Within r²SCAN, LiFeO<sub>2</sub> in C2/m is found to have a shear modulus of 60 GPa and an E-modulus of 156 GPa. NH<sub>4</sub>Cd<sub>2</sub>F<sub>5</sub> in Pmmn was studied in r2SCAN+rVV10, where its calculated min. direct gap equals 4.55 eV. Within learned potential, on a structure that it relaxed and DFT didn't, the (0001) face of Li<sub>3</sub>RuIr<sub>6</sub> in P-6m2 (slab: large) is found to have an E<sub>ads</sub> of OH (MLIP energy and geometry, no DFT relaxation) of -1.28 eV, an E<sub>ads</sub> of OOH (MLIP energy and geometry, no DFT relaxation) of 2.15 eV and an E<sub>ads</sub>(OH) − E<sub>ads</sub>(OOH) (MLIP energies, MLIP-relaxed geometry, no DFT relaxation) of -3.43 eV. Within r2SCAN+U, orthorhombic LaFeO3 in Pnma is found to have an average volume per atom of 12.2 Å³ per atom. Experiment gives it a volume of 12.11 Å³/atom (diffraction). Within r²SCAN, Mg<sub>2</sub>Ta<sub>5</sub>C<sub>6</sub> in R-3m is found to have a shear modulus of 104 GPa and an E-modulus of 264 GPa. Nb<sub>2</sub>AuB<sub>3</sub> in Cmcm was studied in r²SCAN, where its shear modulus equals 128 GPa and its E-modulus equals 326 GPa. Zn<sub>2</sub>Ti<sub>3</sub>O<sub>8</sub> in P6<sub>3</sub>mc was studied in r2SCAN+rVV10, where its net magnetic moment μ equals 0.00 μB/atom. The (151) face of YPbSnGe in Cmcm was studied in r²SCAN, where its γ<sub>surf</sub> equals 0.59 J/m². Within r²SCAN, ScNbC2 in R-3m is found to have a crystallographic density D<sub>x</sub> of 5.71 g/cm3, a formation energy ΔE<sub>cp</sub> relative to the most competing phases of -39 meV atom⁻¹, an atomisation energy per atom of 7.16 eV/atom and an electronic density of states at the Fermi level N(E<sub>F</sub>) of 0.13 per eV per atom. Ba4Pt3CuAlSi3 in R3 was studied in r²SCAN, where its net magnetic moment μ equals 0.00 μB/atom. Within r²SCAN, Zr<sub>5</sub>In<sub>4</sub> in I4/mmm is found to have a K<sub>0</sub> of 100 GPa. Within r²SCAN, Sc<sub>2</sub>TaAgC<sub>2</sub> in P6<sub>3</sub>/mmc (remark: the magnetic order is undecided) is found to have a net magnetic moment μ of 0.07 μB/atom. Within PBEsol, Y<sub>2</sub>TeSe in R3m is found to have a crystallographic density D<sub>x</sub> of 6.26 g/cm3, a formation energy ΔE<sub>cp</sub> relative to the most competing phases of 16 meV atom⁻¹ and an electronic density of states at the Fermi level N(E<sub>F</sub>) of 0.14 per eV per atom. Within r²SCAN, MnNiAl<sub>2</sub> in I4/mmm is found to have a formation enthalpy of -0.42 eV/atom. Within r²SCAN, the (112) face of TiPt<sub>6</sub>Zn in P4/mmm is found to have a WF of 5.25 eV. Within r2SCAN+rVV10, Ta4S in P4/nmm is found to have an energy barrier for interlayer sliding of 16.03 meV Å⁻² and a sliding barrier ΔE<sub>slide</sub> (larger value if there are two inequivalent gaps) of 16.03 meV Å⁻². CoIn<sub>2</sub> in Fddd was studied in r²SCAN (remark: the magnetic order is undecided), where its maximum on-site magnetic moment equals 1.52 Bohr magnetons, its magnetisation μ<sub>0M</sub> equals 0.00 T, its abs(P(E<sub>F</sub>)) equals 0.00 % and its lowest energy among non-FM spin configurations, referenced to FM equals -9 meV per magnetic atom. Within HSE06, GaSbO<sub>4</sub> in P-42<sub>1</sub>m is found to have a calculated electronic band gap of 3.09 eV. Mn<sub>5</sub>GaB<sub>2</sub> in I4/mcm was studied in r²SCAN, where its average volume per atom equals 10.8 Å³ per atom. RbLiO in P2<sub>1</sub>/m was studied in HSE06, where its calculated electronic band gap equals 3.15 eV. Ba<sub>2</sub>LaV<sub>2</sub>O<sub>7</sub> in I4/mmm was studied in r²SCAN, where its formation enthalpy equals -3.11 eV/atom. Within HSE06, Ni<sub>2</sub>FeSbO<sub>6</sub> in R3 is found to have a maximum on-site magnetic moment of 4.01 Bohr magnetons, a magnetisation μ<sub>0M</sub> of 0.00 T and a lowest energy among non-FM spin configurations, referenced to FM of -25 meV per magnetic atom. Within r²SCAN, Zn<sub>2</sub>Ge<sub>3</sub>O<sub>8</sub> in Pmn2<sub>1</sub> is found to have a net magnetic moment μ of 0.00 μB/atom. AgCr<sub>2</sub>F<sub>7</sub> in Pnma was studied in HSE06, where its calculated min. direct gap equals 4.23 eV. Ga<sub>2</sub>AlN<sub>3</sub> in Imm2 was studied in HSE06, where its calculated electronic band gap equals 3.81 eV. When Ga2AlN3 (alloy, P63mc) is measured, the band gap is 4.09 eV (film, photoluminescence peak). Within r²SCAN, PdAg<sub>2</sub>Te in Cmcm is found to have a crystallographic density D<sub>x</sub> of 9.03 g/cm3, a formation energy ΔE<sub>cp</sub> relative to the most competing phases of 91 meV atom⁻¹, an atomisation energy per atom of 3.13 eV/atom and an electronic density of states at the Fermi level N(E<sub>F</sub>) of 0.11 per eV per atom. The (0001) face of TlPbSbO<sub>6</sub> in P312 was studied in r²SCAN, where its ionization potential (IP) equals 7.82 eV. Sc<sub>7</sub>Ta<sub>8</sub>N<sub>16</sub> in P-3m1 was studied in r²SCAN, where its K<sub>0</sub> equals 274 GPa. Within r²SCAN, La<sub>7</sub>Mg in Fm-3m is found to have an average volume per atom of 35.0 Å³ per atom. Within a learned potential, on a structure that the potential relaxed and DFT didn't, In<sub>5</sub>S<sub>8</sub> in F-43m is found to have a mean atomic volume of the structure optimised with a machine-learned potential and not with DFT of 22.98 Å³ per atom, an energy of formation ΔE<sub>f</sub> from a machine-learned interatomic potential at the geometry optimized with that potential rather than DFT of -0.616 eV/atom and a MLP-predicted formation energy with respect to competing phases for a structure relaxed by the MLP only, without DFT of 106 meV atom⁻¹. Within PBE0, SrHfTeO6 in P312 is found to have a formation enthalpy of -2.43 eV/atom. Sr<sub>4</sub>CaO<sub>5</sub> in C2/m was studied in HSE06, where its calculated min. direct gap equals 5.00 eV.